Calculated properties

Compound  Space group  Case  Method  Remark  Result  experimental value
Ta$_{7}$Ni  No. 229  (110) biaxial strain, ε = +2.25%  EAM (force field)  -  atomic volume 18 Å³ per atom  -
Sr3PtIn3Sn2  P-62m  +1% uniaxial strain along [0001], other dimensions held  LDA  -  electronic DOS in a window of about ±0.2 eV centered on the Fermi energy 0.404 states/eV per atom  -
rutile stannic oxide  No. 136  +0.8% uniaxial strain parallel to [110]  PET-MAD-S 1.6 (machine-learned potential)  -  atomic volume 12 Å³ per atom  unstrained SnO2 (P42/mnm): volume = 11.92 Å³/atom (diffraction)
BaSrH2Br4  P1  P1 order with 50% unlike pairs  HSE06  -  formation energy per atom -1.8 eV per atom  -
CsKAs$_{3}$  No. 69  -  MS-PBEl  -  reciprocal of the direction-averaged inverse hole effective mass 0.542 mₑ  -
ZrTe (zirconium monotelluride)  No. 216  -  r2SCAN  -  density 5.313 g/cm3; average nearest-neighbour interatomic distance 2.811 Å; lattice constant a 6.492 Å; minimum Zr–neighbor distance d$_{min}$ 2.811 Å  -
Sr$_{3}$LaTa$_{2}$Fe$_{2}$O$_{12}$  No. 1  ferromagnetic  PBEsol  -  formation energy per atom -2.7 eV per atom  -
Rb$_{2}$LiNiF$_{6}$  No. 225  ferromagnetic  LDA  -  net magnetic moment μ 0.1 Bohr magnetons per atom  -
Li2Sn3GeTe6  C2/m  -  PBEsol  -  electronic DOS in a window of about ±0.4 eV centered on the Fermi energy 0.346 states/eV per atom  -
KSrCO$_{3}$F  No. 187  (0001) biaxial strain, ε = -2%  WC  -  strain energy 5.046 meV/atom; half-trace of the in-plane stress tensor (compression negative) -2.675 GPa  -
TiAl3-type VPt$_{3}$  -  (100) biaxial strain, ε = +1.5%  PBEsol  -  atomic volume 15 Å³ per atom  unstrained VPt3 (I4/mmm): volume = 14.58 Å³/atom (diffraction)
Sn$_{3}$Si$_{2}$GeN$_{8}$  No. 8  5 GPa  PET-OMAD-S (machine-learned potential)  -  atomic volume 11 Å³ per atom  -
BeZn3Te3S  R3m  -  PET-OMAD-S (machine-learned potential)  -  formation energy per atom -0.5 eV per atom  -
Ca$_{3}$NiN$_{3}$  No. 63  -  PBEsol  -  formation energy per atom -0.7 eV per atom  -
Na$_{2}$LaYS$_{4}$  No. 119  -  HSE06  -  calculated bandgap 3.2 eV  -
SrGeF$_{6}$ (strontium hexafluorogermanate)  No. 225  -  PBEsol  -  conduction-band effective mass 0.67 mₑ  -
NiSeO$_{3}$ (nickel selenite)  No. 62  (001) biaxial strain, ε = -4.5%  PBEsol+U  not the ground state  net magnetic moment μ 0.4 Bohr magnetons per atom  -
MnGe$_{4}$Se$_{5}$  No. 79  -  r2SCAN  not the ground state  formation energy per atom -0.3 eV per atom  -
Ti3Sn  Pm-3m  +2.4% biaxial strain in the (110) plane  LDA  -  electronic DOS in a window of about ±0.2 eV centered on the Fermi energy 1.490 states/eV per atom; mean carrier speed at the Fermi energy 1.863 10⁵ m/s; strain energy 14.39 meV/atom; half-trace of the in-plane stress tensor (compression negative) 5.407 GPa  -
Sc$_{3}$SbIn$_{2}$F$_{14}$  No. 44  -  optB88-vdW  -  calculated bandgap 3.8 eV  -
CdPb$_{4}$S$_{5}$  No. 139  -  LDA  -  reciprocal of the direction-averaged inverse hole effective mass 0.181 mₑ  -
CdHgSTe  No. 156  (11$\bar{2}$0) biaxial strain, ε = +1%  r2SCAN  -  atomic volume 31 Å³ per atom  -
Ge$_{9}$Sn  No. 82  (001) biaxial strain, ε = +0.8%  optPBE-vdW  -  atomic volume 26 Å³ per atom  -
LaCrC$_{2}$  No. 38  -  PBEsol+DMFT  -  calculated bandgap 0.0 eV  -